Computed values

Q: What does r2SCAN meta-GGA give for TbInTa2O8 (space group P2, no. 3) (remark: 4f levels left out)?
A: The calculated E_g is 4.22 eV.

Q: What does HSE06 hybrid DFT give for potassium trifluoroberyllate (space group Cmc2_1, no. 36)?
A: The calculated E_g is 9.30 eV.

Task: estimate the optB86b-vdW result for HgIn2Te2Cl4 (space group P2/m).
Answer: calculated E_g 1.76 eV

Task: estimate the HSE06 hybrid DFT result for Li4BaSb2 (space group P6_3/mmc, no. 194).
Answer: calculated E_g 1.15 eV

Task: estimate the r2SCAN meta-GGA result for Y2Ni2In (space group Cmmm, no. 65).
Answer: calculated E_g 0.00 eV

Task: estimate the HSE06 hybrid DFT result for Zn2AlSbN4 (space group Pmn2_1, no. 31).
Answer: calculated E_g 2.26 eV

Q: What does evGW0 give for potassium germanium tribromide (space group R3c, no. 161)?
A: The calculated E_g is 3.22 eV.

Task: estimate the HSE06 hybrid DFT result for LiBH4 (space group P213).
Answer: calculated E_g 7.51 eV

Task: estimate the HSE06 hybrid DFT result for NaSr2IO6 (space group P21/c).
Answer: calculated E_g 4.73 eV

Task: estimate the r2SCAN+rVV10 result for Rb2CdGe4 (space group Imm2, no. 44).
Answer: calculated E_g 1.32 eV

Task: estimate the HSE06 hybrid DFT result for CdSbBr2 (space group P-3m1, no. 164).
Answer: calculated E_g 1.14 eV

Q: What does r2SCAN meta-GGA give for Cs2KHgH4F (space group I4/mcm, no. 140)?
A: The calculated E_g is 3.94 eV.

Task: estimate the HSE06 with spin-orbit coupling result for K2PtAs2 (space group Cmcm, no. 63).
Answer: calculated E_g 0.97 eV

Task: estimate the GW (G0W0@r2SCAN) result for ordered Zr0.5Ti0.5O2 (space group P2/c, no. 13).
Answer: calculated E_g 4.96 eV
Experimentally, Zr0.5Ti0.5O2 (alloy, Pbcn) has a band gap of 3.65 eV (diffuse reflectance at room temperature).

Task: estimate the HSE06 hybrid DFT result for HoCuAsH (space group P4/nmm, no. 129) (remark: 4f levels left out).
Answer: calculated E_g 0.00 eV

Task: estimate the r2SCAN meta-GGA result for K2ZnOsO6 (space group Fm-3m, no. 225).
Answer: calculated E_g 1.28 eV

Q: What does HSE06 hybrid DFT give for monoclinic zinc diarsenide?
A: The calculated E_g is 0.94 eV.
Experimentally, ZnAs2 (P21/c) has a band gap of 0.92 eV.

Task: estimate the r2SCAN+rVV10 result for ScTeCl (space group Pmmn, no. 59).
Answer: calculated E_g 0.63 eV

Q: What does r2SCAN+U give for KNi2CoO6 (space group P-31m)?
A: The calculated E_g is 1.91 eV.

Q: What does HSE06 hybrid DFT give for K2Hf(BO3)2 (space group P2_1/m, no. 11)?
A: The calculated E_g is 5.97 eV.

Q: What does HSE06 hybrid DFT give for Tl4Sn3O8 (space group P-3m1, no. 164)?
A: The calculated E_g is 3.04 eV.

Q: What does r2SCAN meta-GGA give for LuScS2 (space group I4_1/amd, no. 141)?
A: The calculated E_g is 0.00 eV.

Task: estimate the HSE06 hybrid DFT result for TlSbS4 (space group P4/nbm).
Answer: calculated E_g 0.38 eV

Task: estimate the HSE06 hybrid DFT result for BaSn2Te2S (space group Imm2, no. 44).
Answer: calculated E_g 0.72 eV